- orthorhombic FeCo$_{10}$Ni in Pmm2: PET-OMat-S (machine-learned potential) bulk modulus 109 GPa
- monoclinic FePtNi$_{4}$ in C2/m: DFT (r2SCAN) density of states within about 0.2 eV of the Fermi energy 0.638 states/eV per atom, electron spin polarization in an energy window around E$_{F}$ -55.63 %, largest atomic spin magnetic moment 3.147 Bohr magnetons
- Ba2TiO3H in Immm: DFT-PBEsol E$_{form}$ -2.42 eV atom⁻¹
- orthorhombic BTe in Fmm2, +2.25% shear strain between [010] and [100]: rev-vdW-DF2 E$_{strain}$ 0.548 meV/atom, shearing stress 0.374 GPa
- BaZrSnO5 in C2/c: DFT-PBEsol median of the energy distribution of optical transitions 7.854 eV
- AlNbCN in P-6m2: TPSS (remark: doubtful: it includes the strain energy of another functional's geometry) E$_{form}$ -0.67 eV atom⁻¹
- Ga6PAs5 in Cm, -1% biaxial strain in the (010) plane: DFT (r2SCAN) longest P–neighbour distance in the first coordination sphere 2.370 angstrom, out-of-plane strain normal to (010) 0.553 %
- tetragonal V$_{2}$Pt$_{3}$Zn in P4/mmm, +1.6% biaxial strain in the (110) plane: rMS-RPBEl density of states within about 0.2 eV of the Fermi energy 0.561 states/eV per atom
- Ti5Ga in Cmmm: SOGGA11 atomic volume 17.5 Å3/atom
- cubic PtCu$_{3}$ in Pm-3m, -2% biaxial strain in the (110) plane: hybrid DFT (HSE06) (remark: doubtful) mean Fermi speed 8.296 10⁵ m/s
- UFeGa in P-62m, +1.6% uniaxial strain along [0001]: DFT-PBEsol unit-cell parameter a 6.391 angstrom, unit-cell edge length c 3.979 angstrom, calculated density 12.87 g cm⁻³, ⟨d$_{NN}$⟩ 2.569 angstrom, shortest center-to-vertex distance in the Fe coordination polyhedron 2.497 angstrom, longest Fe–neighbour distance in the first coordination sphere 2.756 angstrom [expt.: unstrained UFeGa (Fe2P type, P-62m): a = 6.731 Å]
- tetragonal InAl$_{2}$BSb$_{4}$ in P-4m2, on the lattice of InGa2BSb4: MS-PBEl (remark: doubtful: the gap is so narrow that the bands may be crossed or inverted) theoretical minimum direct band gap 0.060 eV
- tetragonal Ca$_{4}$PS$_{2}$Cl in I4/mmm: DFT-PBEsol θ$_{D}$^el 429.3 K
- rhombohedral Sc$_{2}$AlCo$_{3}$ in R-3m: DFT (r2SCAN) density of states within about 0.2 eV of the Fermi energy 1.092 states/eV per atom, G$_{Hill}$ 55.39 GPa, VRH Young's modulus 147.8 GPa, C$_{11}$ 247.5 GPa, C$_{12}$ 85.78 GPa, C$_{13}$ 111.2 GPa
- orthorhombic Mo$_{3}$C in Pnma: DFT (LDA) density of states within about 0.4 eV of the Fermi energy 0.596 states/eV per atom
- trigonal LiGeBiTe$_{3}$ in P3m1: DFT (LDA) lowest optical-branch frequency at the BZ center (negative for an imaginary mode) 55.91 cm⁻¹
- orthorhombic MgV$_{2}$O$_{5}$ in Cmcm, at 3 GPa: hybrid DFT (HSE06) theoretical E$_{gap}$ 3.47 eV
- monoclinic Ba$_{2}$BiNbO$_{6}$ in C2/m: hybrid DFT (HSE06) theoretical minimum direct band gap 3.114 eV [expt.: Ba2BiNbO6 (double perovskite, R-3): smallest direct gap 3.24 eV (film, UV-vis transmission and reflection)]
- orthorhombic Hf$_{2}$S$_{2}$TeSe in Imm2: DFT-PBEsol atomic volume 24.9 Å3/atom
- anti-ThCr2Si2-type Gd$_{2}$BiO$_{2}$: rev-vdW-DF2+U density of states within about 0.2 eV of the Fermi energy 0.127 states/eV per atom, electron spin polarization in an energy window around E$_{F}$ -0.90 %, largest atomic spin magnetic moment 6.850 Bohr magnetons
- rhombohedral NaIn$_{4}$I$_{5}$ in R-3m: hybrid DFT (HSE06) E$_{form}$ -0.75 eV atom⁻¹
- SrAl2ZrO6 in P4/mmm: HSEsol theoretical E$_{gap}$ 3.05 eV
- trigonal AgInSe$_{2}$ (silver indium diselenide) in P3m1: DFT (LDA) theoretical E$_{gap}$ 0.00 eV [expt.: AgInSe2 (chalcopyrite, I-42d): band gap 1.2 eV (298 K)]
- tetragonal CdSiN$_{2}$ in I-42d, +1.2% biaxial strain in the (001) plane: HLE17 average electron effective mass 0.31 m_0